Simulation summary

According to MS1, the (100) surface plane of SnGe4Si (#119) (8.2 Å film, hydrogen-capped) has an ionization potential (IP) of 4.51 eV.
According to DFT-HSE06, the (11-20) surface plane of Zn2Mg2BaGe2 (#166) (4.5 Å film) (remark: doubtful: this k-mesh is coarse for a metal) has an ionization potential (IP) of 3.57 eV.
According to HISS+SOC, the (100) surface of CsCuSe (Cmcm) (10.9 Å film) has an ionization potential (IP) of 3.32 eV.
According to r²SCAN+rVV10, the (100) surface plane of MgRb2Cl2I2 (#139) (12.7 Å film) has an ionization potential (IP) of 5.59 eV.
At the DFT-HSE06 level, a Zn_Ga center in a sheet of GaHgTeI (1 in 9) (remark: doubtful) shows an ionization potential (IP) of 5.69 eV.
In the lab, WS2 (R3m) shows an ionisation energy of 5.74 eV (film, 1 layer). At the DFT (LDA) level, a sheet of 2H-WS2 (P63/mmc) (1 layer) shows an ionization potential (IP) of 5.63 eV.
According to DFT-r2SCAN, the (001) surface plane of TcKO3 (#11) (13.0 Å film) has an ionization potential (IP) of 3.76 eV.
According to r²SCAN+D3(BJ), the (11-20) surface plane of ZnPdF6 (#148) (12.5 Å film) has an ionization potential (IP) of 8.93 eV.